Simulation summary

| compound | symmetry | theory | energy of formation [eV per atom] | experiment |
|---|---|---|---|---|
| Ta8NiSe | P4/nmm | r2SCAN+rVV10 | -0.19 | - |
| PtThO4 | P2_12_12, orthorhombic | r2SCAN+rVV10 | -2.17 | - |
| CsLi2Bi | Pmmn, orthorhombic | r2SCAN+rVV10 | -0.62 | - |
| vanadium dioxide (VO2) | P2_1/c, monoclinic | DFT-PBE | -2.25 | formation enthalpy -714.1 kJ/mol (298 K) |
| phosphorus oxynitride (PON) | Pca2_1, orthorhombic | r2SCAN+rVV10 | -1.09 | PON (alloy, I-42d): formation enthalpy -371.7 kJ/mol (298 K, high-temperature solution calorimetry in sodium molybdate melt) |
| Sr2Cu3O4Cl2 | I4/mmm, tetragonal | r2SCAN+rVV10 | -1.81 | - |
| Mn3W2Cl12 | C2/m | r2SCAN+U+rVV10 | -1.34 | - |
| MgMn2Ti3O8 | R-3m, rhombohedral | DFT-r2SCAN | -2.86 | - |